{"compound": "Cd₃Se₂S", "space_group": "Cc", "method": "DFT (PBEsol)", "calculated bandgap [eV]": 0.63}
{"compound": "Pd₆Si₂Ge", "space_group": "P3", "system": "neutral Si-site vacancy (site 1 of 2), 27-atom supercell, referenced to the pure elements", "method": "PET-OMAD-S (machine-learned potential)", "E_f [eV]": 2.67}
{"compound": "4H-SnS₂", "system": "isolated sheet, number of layers: 1", "method": "DFT-LDA", "calculated minimum direct band gap [eV]": 1.744, "experimental value": "bulk SnS2 (CdI2 type, P-3m1): smallest direct gap 2.88 eV (single crystal, forbidden direct transitions, optical absorption)"}
{"compound": "NbW₂MoS₈", "space_group": "Pmm2", "system": "neutral W-site vacancy (site 2 of 2), 24-atom supercell", "method": "DFT-LDA", "D(E) averaged from about 0.4 eV below to about 0.4 eV above E_F [states/eV per atom]": 0.578}
{"compound": "ZnAl₂Se₄", "space_group": "I4̄", "system": "neutral Zn-on-Al antisite (site 2 of 2), 35-atom supercell, referenced to the pure elements", "method": "PET-OMat-S (machine-learned potential)", "E_f [eV]": 1.26}
{"compound": "theta-Al₂O₃", "space_group": "C2/m", "system": "O-site F (site 2 of 3), 5.56% F doping", "method": "DFT (PBEsol)", "net spin magnetization integrated over the cell [μ_B]": 1, "largest atomic spin magnetic moment [μ_B]": 0.091}
{"compound": "ilmenite NiTiO₃(0001) slab", "space_group": "R3̄", "system": "thickness t = 9.2 Å", "method": "DFT (PBE)", "⟨d_NN⟩ [Å]": 1.873, "z_max − z_min of the slab's atomic positions [Å]": 7.837, "shortest nearest-neighbor distance [Å]": 1.836}
{"compound": "CdCl2-type CoCl₂", "method": "r2SCAN meta-GGA", "calculated bandgap [eV]": 1.42, "experimental value": "optical gap 3.35 eV (single crystal, charge-transfer absorption edge)"}
{"compound": "MgSnSb₂", "space_group": "R3m", "method": "r2SCAN meta-GGA", "D(E) averaged from about 0.4 eV below to about 0.4 eV above E_F [states/eV per atom]": 0.161}
{"compound": "ordered Ge₀.₅Si₀.₅O₂", "space_group": "C222₁", "system": "neutral Si-on-Ge antisite, 24-atom supercell, referenced to the pure elements", "method": "MACE-MPA-0 (machine-learned potential)", "E_f [eV]": -3.60}
{"compound": "ordered Zr₀.₅Ti₀.₅O₂(010) slab", "space_group": "Pc", "system": "thickness t = 5.0 Å", "method": "DFT-LDA", "IP [eV]": 8.05}
{"compound": "Fe₂Co(010) slab", "space_group": "Fmmm", "system": "thickness t = 7.9 Å", "method": "AM05", "remark": "doubtful: it includes the strain energy of another functional's geometry", "E_surf [J/m^2]": 3.02}